According to r2SCAN+U, Na4Ni7(PO4)6 (space group Cm) has a max. atomic-sphere spin moment ms of 1.72 Bohr magnetons. According to DFT (r2SCAN), Nb2CoAs (space group P2_1/m, no. 11) has a max. atomic-sphere spin moment ms of 1.07 Bohr magnetons. According to r2SCAN+U, BiCuO(AsO4) (space group P-1) has a max. atomic-sphere spin moment ms of 0.73 Bohr magnetons. According to DFT (r2SCAN), V2GeN (space group R-3m, no. 166) has a max. atomic-sphere spin moment ms of 1.20 Bohr magnetons. At the r2SCAN+U level, MgFe2AsO4 (space group C2/c, no. 15) shows a max. atomic-sphere spin moment ms of 3.35 Bohr magnetons, a splitting between spin-up and spin-down bands averaged over the top 1 eV of filled states of 0.015 eV, a splitting between spin-up and spin-down bands averaged over the bottom 1 eV of empty states of 0.037 eV and a ΔE (lowest non-altermagnetic order minus lowest altermagnetic order) of -0.7 meV per magnetic atom. At the DFT (r2SCAN) level, Ag2MoO5 (space group C2/c, no. 15) shows a max. atomic-sphere spin moment ms of 0.33 Bohr magnetons, a splitting between spin-up and spin-down bands averaged over the top 1 eV of filled states of 0.053 eV, a splitting between spin-up and spin-down bands averaged over the bottom 1 eV of empty states of 0.039 eV and a ΔE (lowest non-altermagnetic order minus lowest altermagnetic order) of 2.3 meV per magnetic atom. According to r2SCAN+rVV10, CrMoSe2S2 (space group P-6m2, no. 187) has a max. atomic-sphere spin moment ms of 2.07 Bohr magnetons. At the DFT (r2SCAN) level, Mg2MnAu9 (space group P4/mmm, no. 123) shows a max. atomic-sphere spin moment ms of 4.40 Bohr magnetons. According to DFT (r2SCAN), TiVSe3 (space group R-3, no. 148) has a max. atomic-sphere spin moment ms of 2.13 Bohr magnetons. At the DFT (r2SCAN) level, AgSiTeO6 (space group C2/c) shows a max. atomic-sphere spin moment ms of 0.49 Bohr magnetons and a ΔE (lowest non-altermagnetic order minus lowest altermagnetic order) of -6.4 meV per magnetic atom. According to r2SCAN+U+rVV10, double perovskite cesium sodium iron chloride (space group Fm-3m, no. 225) has a max. atomic-sphere spin moment ms of 4.09 Bohr magnetons. Experiment gives Cs2NaFeCl6 (Fm-3m) an ordered moment of 3.4 μB (for Fe, 1.5 K, neutron powder diffraction). At the r2SCAN+U level, BaMoF5 (space group C2/c, no. 15) shows a max. atomic-sphere spin moment ms of 1.71 Bohr magnetons, a splitting between spin-up and spin-down bands averaged over the top 1 eV of filled states of 0.009 eV, a splitting between spin-up and spin-down bands averaged over the bottom 1 eV of empty states of 0.008 eV and a ΔE (lowest non-altermagnetic order minus lowest altermagnetic order) of 0.0 meV per magnetic atom. According to DFT (r2SCAN), CsCr3Se3 (space group P6_3/m, no. 176) has a max. atomic-sphere spin moment ms of 3.25 Bohr magnetons. At the DFT (r2SCAN) level, CeNiAsO (space group P4/nmm) shows a max. atomic-sphere spin moment ms of 0.69 Bohr magnetons. According to DFT (r2SCAN), Cu3Se2F2 (space group P21/c) has a max. atomic-sphere spin moment ms of 0.46 Bohr magnetons and a ΔE (lowest non-altermagnetic order minus lowest altermagnetic order) of -14 meV per magnetic atom. At the r2SCAN+U level, BaGaWO5 (space group C2/c, no. 15) shows a max. atomic-sphere spin moment ms of 0.46 Bohr magnetons and a ΔE (lowest non-altermagnetic order minus lowest altermagnetic order) of -26 meV per magnetic atom.